First-principles data

## Ga$_2$HfZrP$_4$F$_2$ in Imm2, under an applied pressure of 6 GPa
DFT (PBEsol) results
volume: 17.6 Å³ per atom

## CuO in P42/mmc, +1% uniaxial strain along [100]
DFT (PBEsol) results
volume: 10.8 Å³ per atom
measured: unstrained CuO (C2/c): volume = 10.11 Å³/atom (diffraction)